PBEsol run on zinc-blende Si0.5Ge0.5 (#216), at p = 6 GPa finished: ν_VRH = 0.264, longitudinal sound speed in the polycrystalline material = 6.670 km s⁻¹, transverse sound velocity v_t of the polycrystalline aggregate = 3.780 km s⁻¹, Debye temperature (elastic) = 461.6 K
LDA run on Be5Zn (#216) finished: ν_VRH = 0.160, longitudinal sound speed in the polycrystalline material = 8.852 km s⁻¹, transverse sound velocity v_t of the polycrystalline aggregate = 5.631 km s⁻¹, Debye temperature (elastic) = 899.1 K
HSE06 run on Cs2KIrH6 (#225) finished: ν_VRH = 0.279, longitudinal sound speed in the polycrystalline material = 2.872 km s⁻¹, transverse sound velocity v_t of the polycrystalline aggregate = 1.589 km s⁻¹, Debye temperature (elastic) = 203.4 K
PBEsol run on Ba2LaFeO6 (#225) (remark: not the ground state) finished: ν_VRH = 0.326, longitudinal sound speed in the polycrystalline material = 5.682 km s⁻¹, transverse sound velocity v_t of the polycrystalline aggregate = 2.888 km s⁻¹, Debye temperature (elastic) = 395.8 K
LDA run on NaCaP (F-43m) finished: ν_VRH = 0.253, longitudinal sound speed in the polycrystalline material = 6.017 km s⁻¹, transverse sound velocity v_t of the polycrystalline aggregate = 3.461 km s⁻¹, Debye temperature (elastic) = 394.5 K
PBEsol run on WMoIrRu (#47) finished: ν_VRH = 0.285, longitudinal sound speed in the polycrystalline material = 5.842 km s⁻¹, transverse sound velocity v_t of the polycrystalline aggregate = 3.203 km s⁻¹, Debye temperature (elastic) = 435.7 K
PBEsol run on Nb2Ru6B (#225) finished: ν_VRH = 0.284, longitudinal sound speed in the polycrystalline material = 6.730 km s⁻¹, transverse sound velocity v_t of the polycrystalline aggregate = 3.694 km s⁻¹, Debye temperature (elastic) = 514.9 K
vdW-DF-cx run on Cs2RbIrCl6 (#225) finished: ν_VRH = 0.320
PBEsol run on TaRuRhNi (#47) finished: ν_VRH = 0.286, longitudinal sound speed in the polycrystalline material = 5.847 km s⁻¹, transverse sound velocity v_t of the polycrystalline aggregate = 3.199 km s⁻¹, Debye temperature (elastic) = 445.8 K
PBEsol run on CoCuIn2 (#44) finished: ν_VRH = 0.309, longitudinal sound speed in the polycrystalline material = 4.110 km s⁻¹, transverse sound velocity v_t of the polycrystalline aggregate = 2.161 km s⁻¹, Debye temperature (elastic) = 281.7 K
PBEsol run on cobalt aluminide (CoAl) (#166) finished: ν_VRH = 0.236, longitudinal sound speed in the polycrystalline material = 7.534 km s⁻¹, transverse sound velocity v_t of the polycrystalline aggregate = 4.427 km s⁻¹, Debye temperature (elastic) = 652.1 K [experiment: CoAl (Pm-3m): Debye temperature 630 K (calorimetric, adiabatic low-temperature calorimetry)]
PET-OMAD-S (machine-learned potential) run on L12 Ni3Sn finished: ν_VRH = 0.293, longitudinal sound speed in the polycrystalline material = 5.382 km s⁻¹, transverse sound velocity v_t of the polycrystalline aggregate = 2.914 km s⁻¹, Debye temperature (elastic) = 418.0 K
PET-OMAD-S+D3(BJ) (machine-learned potential) run on K2RbIrH6 (#225) finished: ν_VRH = 0.264, longitudinal sound speed in the polycrystalline material = 3.659 km s⁻¹, transverse sound velocity v_t of the polycrystalline aggregate = 2.071 km s⁻¹, Debye temperature (elastic) = 282.7 K
MACE-MPA-0 (machine-learned potential) run on Pb2AlTaO6 (Fm-3m) finished: ν_VRH = 0.292, longitudinal sound speed in the polycrystalline material = 5.363 km s⁻¹, transverse sound velocity v_t of the polycrystalline aggregate = 2.908 km s⁻¹, Debye temperature (elastic) = 415.7 K
r²SCAN run on Y3InO (#221) finished: ν_VRH = 0.257, longitudinal sound speed in the polycrystalline material = 5.045 km s⁻¹, transverse sound velocity v_t of the polycrystalline aggregate = 2.887 km s⁻¹, Debye temperature (elastic) = 342.2 K
PBEsol run on HfMoB2 (#38) finished: ν_VRH = 0.195, longitudinal sound speed in the polycrystalline material = 6.936 km s⁻¹, transverse sound velocity v_t of the polycrystalline aggregate = 4.268 km s⁻¹, Debye temperature (elastic) = 626.2 K